Computed values

r2SCAN+rVV10 run on ThCl2F2 [C2/m] finished: shear modulus = 15 GPa, Young's modulus = 40 GPa
r²SCAN run on Li3Mg2Hf2B2 [P-6m2] finished: shear modulus = 29 GPa, Young's modulus = 71 GPa
r²SCAN run on CsCl-type MgRh finished: shear modulus = 66 GPa, Young's modulus = 170 GPa
r2SCAN+rVV10 run on NaTaO2(OH)2 [Fdd2] finished: shear modulus = 59 GPa, Young's modulus = 151 GPa
GGA-PBE run on HfCO4 [I4_1/amd] finished: shear modulus = 111.3 GPa, Young's modulus = 283 GPa
GGA-PBE run on SrTb2Mg2 [I4/mmm] finished: shear modulus = 17 GPa, Young's modulus = 44 GPa
r²SCAN run on cubic NbC finished: shear modulus = 215 GPa, Young's modulus = 524 GPa; vs experimental value: shear modulus = 167 GPa (average shear modulus), Young's modulus = 488 GPa (room-temperature experiment of Brown et al. 1966)
r2SCAN+rVV10 run on CdSb2 [I4122] finished: shear modulus = 16 GPa, Young's modulus = 41 GPa
r²SCAN run on NaBC5 [Pm] finished: shear modulus = 78 GPa, Young's modulus = 194 GPa
r2SCAN+rVV10 run on GeB4O8 [C2/c] finished: shear modulus = 31 GPa, Young's modulus = 75 GPa
r²SCAN run on NbVB3 [Cmcm] finished: shear modulus = 231.8 GPa, Young's modulus = 550 GPa
r²SCAN run on TiMoCN [R3m] finished: shear modulus = 176.3 GPa, Young's modulus = 445 GPa